Simulation summary

| Compound | Space group | System | Theory | Remark | Result | expt. |
|---|---|---|---|---|---|---|
| ordered In₀.₅Ga₀.₅P | P3m1, No. 156 | -0.75% biaxial strain in the (10-10) plane | GFN1-xTB (tight binding) | - | strain energy 1.081 meV atom⁻¹; ⟨σ∥⟩ (tension positive) -0.963 GPa | - |
| ordered In₀.₇₅Ga₀.₂₅P | Amm2, No. 38 | - | B3LYP | - | theoretical VBM–CBM gap 1.81 eV | In0.75Ga0.25P (P63mc): band gap = 1.6 eV (nanostructure, 10 K, photoluminescence assigned to band-to-band emission) |
| RuIr | Pm-3m | - | AM05 | - | electronic density of states near the Fermi level (within about 0.2 eV) 2.340 states/eV per atom; Fermi-surface average of vF 2.702 10⁵ m/s; maximum spin magnetic moment on a single atom 0.000 μ_B | - |
| TiHf₂NbO₈ | Pmmm, No. 47 | +2.4% biaxial strain in the (100) plane, other dimensions held | DFT (PBEsol) | doubtful | electronic density of states near the Fermi level (within about 0.4 eV) 0.280 states/eV per atom; spin polarization around the Fermi energy 25.84 %; strain energy 18.75 meV atom⁻¹ | - |
| La₅Sn₃ | P6₃/mcm, No. 193 | - | DFT (PBEsol) | doubtful: the average over energy may be far from the value at the Fermi level itself, and can even change the other way | electronic density of states near the Fermi level (within about 0.4 eV) 1.156 states/eV per atom | - |
| TaS2 | - | sheet | DFT-LDA | - | work function 6.14 eV | - |
| MoS2 | - | sheet, +1.2% biaxial strain in its plane | HSE06@PBE | - | IP 6.09 eV | - |
| Ge2N2O | Cmc21 | - | DFT-LDA | - | theoretical minimum direct band gap 3.038 eV | - |
| ordered SnHf₀.₅Ti₀.₅O₃ | I4mm, No. 107 | - | SevenNet-0 (machine-learned potential) | without LO-TO splitting | ω_max(Γ) 800 cm⁻¹ | - |
| argutite (germania) | - | +0.5% biaxial strain in the (001) plane | rigid-ion Morse (force field) | - | strain energy 0.722 meV atom⁻¹; ⟨σ∥⟩ (tension positive) 2.430 GPa | - |
| TiNb₂TaC₄ | P2/m, No. 10 | - | r2SCAN meta-GGA | - | V/N 11.0 Å³/atom | - |
| VSn₂ | P6₄22, No. 181 | - | DFT (PBE) | - | electronic density of states near the Fermi level (within about 0.2 eV) 0.675 states/eV per atom; spin polarization around the Fermi energy 24.46 %; maximum spin magnetic moment on a single atom 0.654 μ_B | - |